First-principles data

hexagonal CrMn2Se3 in P63/mcm; r2SCAN; energy of formation: -0.81 eV/atom
Co2Pt in C2/c; r2SCAN; energy of formation: -0.07 eV/atom
monoclinic SrAs3 in C2/m; r²SCAN+rVV10; energy of formation: -0.67 eV/atom
monoclinic TiS2 in C2/m; PBE; energy of formation: -1.24 eV/atom; vs experiment: TiS2 (A (low-temperature solid), P-3m1): formation enthalpy = -407.1 kJ/mol (298 K)
rhombohedral ReBaF6 in R-3m; r2SCAN; energy of formation: -3.12 eV/atom
tetragonal Ga2AuSrSi in I4mm; PBE; energy of formation: -0.50 eV/atom
triclinic Mo3Se2I2 in P-1, non-spin-polarized; r2SCAN; energy of formation: -0.53 eV/atom
TlInI2 in Pmma; r²SCAN+rVV10; energy of formation: -0.62 eV/atom
rhombohedral Ru3Lu2Si in R-3m; r2SCAN; energy of formation: -0.59 eV/atom
tetragonal In2W15Ti3 in P4/mmm, non-spin-polarized; r2SCAN; energy of formation: -0.06 eV/atom
cubic HfTl2Br6 in Fm-3m; PBE; energy of formation: -1.20 eV/atom
NaH2BS3O12 in C2; r²SCAN+rVV10; energy of formation: -1.55 eV/atom
hexagonal EuLiF3 in P63/m; HSE06; energy of formation: -3.53 eV/atom
cubic YB6 in Pm-3m; r2SCAN; energy of formation: -0.46 eV/atom
triclinic AsClF6 in P1; rev-vdW-DF2; energy of formation: -1.65 eV/atom
cubic Cd3PCl3 in Pm-3m; r²SCAN+rVV10; energy of formation: -0.92 eV/atom
tetragonal MoNb2 in I4/mmm, non-spin-polarized; r2SCAN; energy of formation: -0.10 eV/atom
chalcopyrite CuTlTe2; r2SCAN; energy of formation: -0.18 eV/atom; vs experiment: CuTlTe2 (phase not stated): formation enthalpy = -72.6 kJ/mol (298 K, EMF)
orthorhombic RhNiCr in Imm2; r2SCAN; energy of formation: -0.04 eV/atom
NaLi2Bi in P63/mmc; PBE; energy of formation: -0.42 eV/atom
tetragonal BeK3F5 in I4/mcm; r²SCAN+rVV10; energy of formation: -3.28 eV/atom
tetragonal Cr2CuO4 in I41/amd; r²SCAN+rVV10; energy of formation: -2.00 eV/atom; vs experiment: formation enthalpy = -1293 kJ/mol, or -1.9151 eV/atom (298 K)
tetragonal Na4SiO4 in P42/nmc; r2SCAN; energy of formation: -2.24 eV/atom; vs experiment: Na4SiO4 (P-1): formation enthalpy = -490.3 kcal/mol (single crystal, 298 K)
monoclinic MnCo2NaO6 in Cm; r²SCAN+U; energy of formation: -1.48 eV/atom
tetragonal Be3Cu2Se4 in P-4m2; r2SCAN; energy of formation: -0.57 eV/atom
spinel Co2ZnS4; r2SCAN; energy of formation: -0.65 eV/atom
γ-LiFeO2 in I41/amd; r2SCAN; energy of formation: -1.91 eV/atom; vs experiment: LiFeO2 (cubic, Fm-3m): formation enthalpy = -769 kJ/mol (298 K)
orthorhombic Ir2MnZr in Pmmm; r2SCAN; energy of formation: -0.72 eV/atom
monoclinic PdRb4C16Cl6 in Cm; r²SCAN+rVV10; energy of formation: -0.74 eV/atom
rhombohedral VB2 in R-3m; r2SCAN; energy of formation: -0.68 eV/atom; vs experiment: VB2 (P6/mmm): formation enthalpy = -203.7 kJ/mol (298 K, phase equilibria)
rhombohedral Mo2Mn3F12 in R-3; r2SCAN; energy of formation: -2.69 eV/atom
K2NaCrF6 in Fm-3m; r²SCAN+rVV10; energy of formation: -3.21 eV/atom